With DFT-r2SCAN, we obtain for RuIr₃ (space group Pmmm) an electron-phonon resistivity at 300 K of 6.3 μΩ·cm.

With DFT-PBEsol, we obtain for TiMo₃ (space group P4/mmm) an electron-phonon resistivity at 300 K of 6.8 μΩ·cm.

With DFT-r2SCAN, we obtain for hcp Zn (hcp (A3) input geometry) an electron-phonon resistivity at 300 K of 6.2 μΩ·cm. Experimentally, Zn (P63/mmc) has a resistivity of 5.99 μΩ cm (hexagonal, 300 K).

Calculations on TiNbMoSi6 (space group P2) with DFT-PBEsol yield an electron-phonon resistivity at 300 K of 30.2 μΩ·cm.

Calculations on Zn3Ir (space group I4/mmm) (on the lattice of Zn3Al) with DFT-PBEsol yield an electron-phonon resistivity at 300 K of 22.6 μΩ·cm.

Calculations on HfGe (space group Fm3̄m) with DFT-r2SCAN (remark: doubtful: two programs disagree under PBEsol) yield an electron-phonon resistivity at 300 K of 24.4 μΩ·cm. Experiment gives HfGe (Pnma) a resistivity of 160 μΩ cm (polycrystal, 293 K, four-probe).

Calculations on TaMoW₆ (space group Cmmm) with DFT-PBEsol yield an electron-phonon resistivity at 300 K of 4.5 μΩ·cm.

Calculations on LaCuGa₂Al (space group I4̄m2) (fixed LaAgGa₂Al cell) with DFT-r2SCAN yield an electron-phonon resistivity at 300 K of 25.2 μΩ·cm.

Calculations on CoNi₂InSb (space group P3m1) with DFT-r2SCAN yield an electron-phonon resistivity at 300 K of 17.9 μΩ·cm.

With DFT-PBEsol, we obtain for Pd₃Al (space group P4/mbm) an electron-phonon resistivity at 300 K of 12.3 μΩ·cm.

Calculations on WTaAl₁₀ (space group P312) with DFT-PBEsol yield an electron-phonon resistivity at 300 K of 17.5 μΩ·cm.

Calculations on CoCuAl₂ (space group P4/mmm) with DFT-PBEsol yield an electron-phonon resistivity at 300 K of 12.8 μΩ·cm.

Calculations on Y₄Ga₂Al (space group R3̄m) (fixed Ca₄Ga₂Al cell) with DFT-r2SCAN (remark: doubtful) yield an electron-phonon resistivity at 300 K of 239.6 μΩ·cm.

With DFT-r2SCAN, we obtain for Ta₄Nb₃W (space group P4/mmm) an electron-phonon resistivity at 300 K of 17.2 μΩ·cm.

Calculations on Mg₂Y₂Au₂AgZn (space group P4̄m2) (fixed Mg₂Sc₂Au₂AgZn cell) with DFT-r2SCAN yield an electron-phonon resistivity at 300 K of 23.2 μΩ·cm.

Calculations on ordered Ba₀.₅Sr₀.₅TaO₃ (space group P4/mmm) with DFT-PBEsol yield an electron-phonon resistivity at 300 K of 9.4 μΩ·cm.

Calculations on NbTiC2 (space group Pmmn) with DFT-r2SCAN yield an electron-phonon resistivity at 300 K of 21.4 μΩ·cm.

Calculations on YRh₂PtB (space group P4/mmm) with DFT-r2SCAN (remark: doubtful) yield an electron-phonon resistivity at 300 K of 14.5 μΩ·cm.

Calculations on ZrNi₂Cu (space group I4/mmm) with DFT-PBEsol yield an electron-phonon resistivity at 300 K of 13.1 μΩ·cm.

Calculations on BaPdSnSi₂ (space group I4mm) with DFT-PBEsol yield an electron-phonon resistivity at 300 K of 18.4 μΩ·cm.

Calculations on Mg₄AuCu (space group I422) with DFT-r2SCAN yield an electron-phonon resistivity at 300 K of 5.9 μΩ·cm.

With DFT-PBEsol, we obtain for YCo2B2 (space group Fddd) an electron-phonon resistivity at 300 K of 38.0 μΩ·cm.

Calculations on La₂CuSiAl₆ (space group P4mm) with DFT-r2SCAN yield an electron-phonon resistivity at 300 K of 54.4 μΩ·cm.

Calculations on NbCu₂Al (space group P6₃/mmc) with DFT-PBEsol yield an electron-phonon resistivity at 300 K of 28.5 μΩ·cm.